DFT results

Compound	Space group	Case	Functional	Result	expt.
TlYS2	R-3m	on the lattice of KYS2	PBEsol	nearest-neighbor distance averaged over all atoms 2.836 Å; average distance from the Tl site to its 6 nearest neighbors 3.156 Å	-
elpasolite cesium silver antimony chloride	-	pressure: 6 GPa	PW91	conduction-band effective mass 0.35 mₑ	-
L12 MgAg3	-	-2.4% biaxial strain parallel to (001)	WC	volume 17.1 Å3/atom	unstrained MgAg3 (Pm-3m): volume 17.34 Å³/atom (diffraction)
gamma-TiAl	P4/mmm	at 6 GPa	PBEsol	a-axis lattice constant 2.756 Å; unit-cell edge length c 3.969 Å; ρ 4.123 g/cm^3; nearest-neighbor distance averaged over all atoms 2.756 Å; smallest first-neighbour distance of aluminum 2.756 Å; distance from Al to its farthest first-shell neighbor 2.781 Å	TiAl (tetragonal P4/mmm): a = 2.826, c = 4.074 Å (phase in multiphase Dy-doped Ti-Al alloy, XRD Rietveld refinement); TiAl (γ, L1_0, P4/mmm) at ambient pressure: density 3.837 g/cm³
Ti2AlB	P6_3/mmc, hexagonal	-	PBEsol	elastic modulus C33 225.9 GPa; elastic modulus C44 83.82 GPa; isotropic Poisson ratio (VRH) 0.234; longitudinal sound velocity v_l (polycrystalline) 7.591 km/s; polycrystalline transverse sound velocity 4.472 km/s; Debye temperature from elastic constants 602.1 K	-
CaMg2N2 (calcium magnesium nitride)	P-3m1, trigonal	-	PBEsol	harmonic mean of the directional hole effective masses 0.461 mₑ	-
Al2BAs3	I-4m2, tetragonal	constrained to the Al2BP3 lattice	PBEsol	nearest-neighbor distance averaged over all atoms 2.201 Å; average distance from the As site to its 4 nearest neighbors 2.243 Å	-
Nb2AlC MAX phase	-	uniaxially strained by +1.2% along [0001]	PBEsol	a-axis lattice constant 3.081 Å; unit-cell edge length c 14.01 Å; ρ 6.482 g/cm^3; nearest-neighbor distance averaged over all atoms 2.346 Å; smallest first-neighbour distance of carbon 2.170 Å; distance from C to its farthest first-shell neighbor 2.170 Å	unstrained Nb2AlC (P63/mmc): a = 3.107, c = 13.888 Å (X-ray diffraction), density 6.34 g/cm³ (polycrystal)
RhPtCuAl3	P4mm, tetragonal	-	PBE	volume 13.9 Å3/atom	-
KMgAs	P4/nmm, tetragonal	-	revTPSS	conduction-band effective mass 0.16 mₑ	-
Be (beryllium)	P6_3/mmc, hexagonal	-1.5% biaxial strain parallel to (10-10)	PBEsol	electronic density of states near the Fermi level (within about 0.2 eV) 0.060 states/eV per atom; direction-averaged Drude plasma frequency 5.774 eV; orientation-averaged ρλ product 18.70 10⁻¹⁶ Ω m²; E_strained − E_unstrained 3.979 meV per atom; mean in-plane normal stress in the tension-positive convention -5.457 GPa	-
NiSi3P4	I-42m, tetragonal	-3% biaxial strain parallel to (001)	PBEsol	volume 16.7 Å3/atom	unstrained NiSi3P4 (I-42m): volume 17.22 Å³/atom (diffraction)
cubic boron arsenide	F-43m, cubic	pressure: 7.5 GPa	PBEsol	conduction-band effective mass 0.29 mₑ	-
YLuP2O8	I-4m2, tetragonal	-	PBEsol	bulk modulus B 152 GPa	-
Cs2RbI3	P-3m1, trigonal	-	PBEsol	optical anisotropy Δn (n_e − n_o) 0.001	-
L12 Ni3Sn	-	-	PET-OMAD-S (machine-learned potential)	volume 12.4 Å3/atom	volume 13.03 Å³/atom (diffraction)